With r2SCAN meta-GGA, we obtain for PdTa2 (I4/mmm) a ΔE_f of -0.22 eV per atom.
With r2SCAN meta-GGA, we obtain for Ir2La (Fd-3m) a ΔE_f of -0.81 eV per atom.
With r2SCAN meta-GGA, we obtain for LaYH4 (P4/nmm) (2 + 2 superlattice) a ΔE_f of -0.76 eV per atom.
Calculations on Al4NbTi3 (C2/m) with r2SCAN meta-GGA yield a ΔE_f of -0.45 eV per atom.
With optPBE-vdW, we obtain for LaRbK2I6 (R3) (remark: doubtful: it includes the strain energy of another functional's geometry) a ΔE_f of -1.83 eV per atom.
Calculations on rhombohedral lanthanum cobalt oxide with DFT-LDA (remark: doubtful: it includes the strain energy of another functional's geometry) yield a ΔE_f of -2.66 eV per atom. Experiment gives it a formation enthalpy of -1232 kJ/mol, or -2.554 eV/atom (powder, 298.15 K, acid solution calorimetry).
Calculations on ordered Ga0.5Al0.5P0.25As0.75 (P3m1) with LAK (remark: doubtful: it includes the strain energy of another functional's geometry) yield a ΔE_f of -0.55 eV per atom.
With r2SCAN meta-GGA, we obtain for GaHf2N (R-3m) a ΔE_f of -1.16 eV per atom.
With N12, we obtain for Sr3As2 (P-3m1) a ΔE_f of -0.85 eV per atom. When Sr3As2 (phase not stated) is measured, the formation enthalpy is -147.3 kcal/mol (298 K).
Calculations on Pb3Si5 (Pmm2) with BEEF-vdW yield a ΔE_f of 0.37 eV per atom.
With PET-OMAD-S (machine-learned potential), we obtain for Sr2N2Cl (C2/c) a ΔE_f of -1.30 eV per atom.
Calculations on RhHfSi2 (Pmn2_1) with r2SCAN meta-GGA yield a ΔE_f of -0.75 eV per atom.
With MACE-MPA-0 (machine-learned potential), we obtain for Al2In2NSb3 (R3m) a ΔE_f of 0.06 eV per atom.
With optB86b-vdW, we obtain for Ni4AlGe3 (Im-3m) a ΔE_f of -0.22 eV per atom.
Calculations on TiSi2O6 (P-31m) with r2SCAN meta-GGA yield a ΔE_f of -2.99 eV per atom.
Calculations on Ga3Y6Zn2Si (I4mm) with DFT (PBEsol) yield a ΔE_f of -0.55 eV per atom.
Calculations on Ti3P (Pm-3n) with r2SCAN meta-GGA yield a ΔE_f of -0.63 eV per atom.
With r2SCAN meta-GGA, we obtain for SnBaTe (P-6m2) a ΔE_f of -0.83 eV per atom.
With DFT-LDA, we obtain for Cs2GeP2 (Ibam) a ΔE_f of -0.45 eV per atom.
Calculations on Hf3PbC (Cmcm) with DFT (PBEsol) yield a ΔE_f of -0.56 eV per atom.
Calculations on NbIn2 (P4/mmm) with TM yield a ΔE_f of -0.06 eV per atom.
With DFT (PBEsol), we obtain for BeK2Rb2AsP (R3m) a ΔE_f of -0.36 eV per atom.
With DFT (PBEsol), we obtain for Cu2RhTa (I-4m2) a ΔE_f of -0.19 eV per atom.
With DFT-LDA, we obtain for GaIr2Zr (P4/mmm) a ΔE_f of -0.72 eV per atom.
With WC, we obtain for KTlI2 (R3m) a ΔE_f of -1.30 eV per atom.
Calculations on IrMo3Ti4 (Pmmm) with AM05 yield a ΔE_f of -0.33 eV per atom.
Calculations on Mg2TeO5 (Cmcm) with GAM yield a ΔE_f of -1.66 eV per atom.
Calculations on GaIn5As2P4 (C2) with PET-OMAD-S (machine-learned potential) yield a ΔE_f of -0.22 eV per atom.
Calculations on RhMgBa2 (R3m) with MACE-MPA-0 (machine-learned potential) yield a ΔE_f of -0.21 eV per atom.
With TPSS, we obtain for Cs2K2ZnBi2 (R-3m) (remark: doubtful: it includes the strain energy of another functional's geometry) a ΔE_f of -0.35 eV per atom.
Calculations on Al2Se3 (R-3c) with HSE06 hybrid DFT yield a ΔE_f of -0.92 eV per atom. Experiment gives Al2Se3 (hexagonal) a formation enthalpy of -567 kJ/mol (298.15 K).
Calculations on Sn3NbSe8 (P2/m) with r2SCAN meta-GGA (remark: doubtful: it includes the strain energy of another functional's geometry) yield a ΔE_f of -0.53 eV per atom.